{"formula": "Ta3NbO5", "sg": "Cm", "xc": "MACE-MPA-0 (machine-learned potential)", "remark": "doubtful: it relaxed to a cell whose proportions differ from the given one's by over 8%", "volume [Å³/atom]": 12.0}
{"formula": "Hf7AlC2N2", "sg": "Pmm2", "xc": "PET-OMAD-S (machine-learned potential)", "volume [Å³/atom]": 15.1}
{"formula": "orthorhombic SiSe2", "sg": "Ibam", "case": "-3% biaxial strain in the (001) plane", "xc": "r2SCAN+D3(BJ)", "volume [Å³/atom]": 26.4, "experiment": "unstrained SiSe2 (Ibam): volume = 28.25 Å³/atom (diffraction)"}
{"formula": "BaZrHf2O7", "sg": "C2", "xc": "DFT (PBEsol)", "volume [Å³/atom]": 13.1}
{"formula": "CrF6", "sg": "R-3", "case": "at p = 4 GPa", "xc": "rev-vdW-DF2", "volume [Å³/atom]": 10.9}
{"formula": "AgAuCu4", "sg": "C2/m", "case": "[010] axis strained uniaxially by -0.5%", "xc": "DFT (PBEsol)", "volume [Å³/atom]": 13.4}
{"formula": "MnAg5", "sg": "Cmmm", "xc": "HSE06 hybrid DFT", "volume [Å³/atom]": 17.6}
{"formula": "defect chalcopyrite CdAl2Se4", "sg": "I-4", "xc": "r2SCAN meta-GGA", "volume [Å³/atom]": 26.0, "experiment": "volume = 25.20 Å³/atom (diffraction)"}
{"formula": "Lu3Ru2Pt", "sg": "P4/mmm", "xc": "r2SCAN meta-GGA", "volume [Å³/atom]": 18.7}
{"formula": "HfFe2Al", "sg": "Fm-3m", "xc": "PET-OMat-S (machine-learned potential)", "volume [Å³/atom]": 13.5}
{"formula": "Sc4Bi3Se", "sg": "Cmmm", "case": "Cmmm order", "xc": "DFT (PBEsol)", "volume [Å³/atom]": 24.6}
{"formula": "BaMgAg2Al", "sg": "I-4m2", "case": "[110] axis strained uniaxially by +1%", "xc": "MACE-MPA-0 (machine-learned potential)", "volume [Å³/atom]": 25.6}
{"formula": "Cu2Sn", "sg": "P63/mmc", "xc": "MS-PBEl", "volume [Å³/atom]": 15.5}
{"formula": "TaVNi6", "sg": "Pmm2", "case": "+2.4% biaxial strain in the (010) plane", "xc": "DFT (PBEsol)", "volume [Å³/atom]": 11.7}
{"formula": "Ga2Al2N3P", "sg": "Cm", "xc": "r2SCAN meta-GGA", "volume [Å³/atom]": 13.0}
{"formula": "27H-SiC", "sg": "P3m1", "xc": "HSE06 hybrid DFT", "volume [Å³/atom]": 10.3, "experiment": "SiC (R3m): volume = 10.33 Å³/atom (diffraction)"}
{"formula": "ZrIr2Au", "sg": "P4/mmm", "xc": "DFT (PBEsol)", "volume [Å³/atom]": 15.9}
{"formula": "FePtPdNi", "sg": "Pmm2", "xc": "MACE-MPA-0 (machine-learned potential)", "volume [Å³/atom]": 13.8}
{"formula": "CuSiO3", "sg": "Pmma", "case": "under biaxial strain of -2.4% in the (001) plane", "xc": "PET-OMat-S+D3(BJ) (machine-learned potential)", "remark": "not the ground state", "volume [Å³/atom]": 11.4, "experiment": "unstrained CuSiO3 (R-3): volume = 15.50 Å³/atom (diffraction)"}
{"formula": "In4Al2NAs5", "sg": "P3m1", "xc": "r2SCAN+D3(BJ)", "volume [Å³/atom]": 23.9}
{"formula": "La2PdGa3", "sg": "Fmmm", "xc": "DFT (PBEsol)", "volume [Å³/atom]": 22.4}
{"formula": "Na2InAlSe4", "sg": "I-4", "xc": "HSE06 hybrid DFT", "volume [Å³/atom]": 28.5}
{"formula": "CTe2", "sg": "Pbcn", "case": "at p = 0.5 GPa", "xc": "HSE06+D3", "volume [Å³/atom]": 34.7}
{"formula": "Ba2SrY3Ag3Sn3", "sg": "Imm2", "xc": "HSE12", "volume [Å³/atom]": 29.7}
{"formula": "C10H9NO2", "sg": "P2_1", "xc": "r2SCAN+D3(BJ)", "volume [Å³/atom]": 9.4, "experiment": "volume = 9.85 Å³/atom (294 K, diffraction)"}
{"formula": "MnPt3", "sg": "P4/mmm", "xc": "WC", "remark": "not the ground state", "volume [Å³/atom]": 14.7, "experiment": "MnPt3 (Pm-3m): volume = 14.80 Å³/atom (diffraction)"}
{"formula": "Cu4HfZrSe6", "sg": "Pm", "case": "[010] axis strained uniaxially by +0.8%", "xc": "r2SCAN+D3(BJ)", "volume [Å³/atom]": 21.4}
{"formula": "SnGeSi4C4", "sg": "Cm", "xc": "r2SCAN meta-GGA", "volume [Å³/atom]": 13.1}
{"formula": "Mn4CuGaC2", "sg": "P-6m2", "xc": "r2SCAN meta-GGA", "volume [Å³/atom]": 11.2}
{"formula": "Ag2ZrWO6", "sg": "R3", "xc": "DFT (PBEsol)", "volume [Å³/atom]": 13.4}
{"formula": "Li2SiTeO6", "sg": "R3", "xc": "HSE06 hybrid DFT", "volume [Å³/atom]": 9.9}
{"formula": "Re4Fe2PtNi3", "sg": "P4mm", "xc": "DFT (PBEsol)", "volume [Å³/atom]": 12.6}